First-principles data

crystal  space group  case  experiment  functional  remark  theoretical electronic band gap [eV]
NbScBa₂O₆  No. 123  -  -  DFT (PBEsol)  -  0.5
Mo₂Ta  No. 139  on the lattice of WMo2  -  DFT (PBEsol)  -  0.0
ZrNBr  -  two-dimensional crystal, +2% biaxial strain in its plane  -  RPBE  -  1.7
ordered ZrS₁.₅Se₀.₅  -  two-dimensional crystal, +0.8% biaxial strain in its plane  -  GFN1-xTB (tight binding)  -  0.7
ordered Na₀.₅Li₀.₅NbO₃  No. 146  +2.4% biaxial strain in the (0001) plane  -  HSE06@PBE  -  5.0
SnTaS₂  No. 194  -  band gap = 0 eV (a metal, no gap)  HSEsol  -  0.0
AlLaO₃  No. 156  on the lattice of LaScO3  unstrained AlLaO3 (perovskite): band gap = 5.6 eV (d-state bandgap)  hybrid DFT (HSE06)  -  3.1
ordered Si₂.₅Ge₀.₅N₄  No. 6  -  -  DFT (r2SCAN)  -  4.5
zinc-blende BeSe  F-43m  +1.5% shear strain between [110] and [001]  unstrained BeSe (F-43m): band gap = 4.0 eV  GW (G0W0 from PBE)  -  3.7
Li6PBi  P-6m2  +0.75% biaxial strain in the (0001) plane  -  PBE0  -  1.4
ordered WReS₂Te₀.₅Se₁.₅  No. 6  at 1.5 GPa  -  DFT (PBE)  -  0.0
Mg2Pb  Fm-3m  -  -  DFT (PBEsol)  -  0.0
cubic perovskite CsGeI₃  -  -  CsGeI3 (phase not stated): band gap = 1.6 eV (298 K, direct, p-type, approximate)  AM05  -  0.4
ordered InP₀.₂₅As₀.₂₅Sb₀.₅  No. 160  +2% biaxial strain in the (0001) plane  -  DFT (PBEsol)  -  0.0
Zn2NBr  P3m1  -  Zn2NBr (Pna21): band gap = 3.28 eV  DFT (PBEsol)  doubtful: the gap is so narrow that the bands may be crossed or inverted  0.1
SnHfO₄  No. 115  -  -  r²SCANh  -  3.3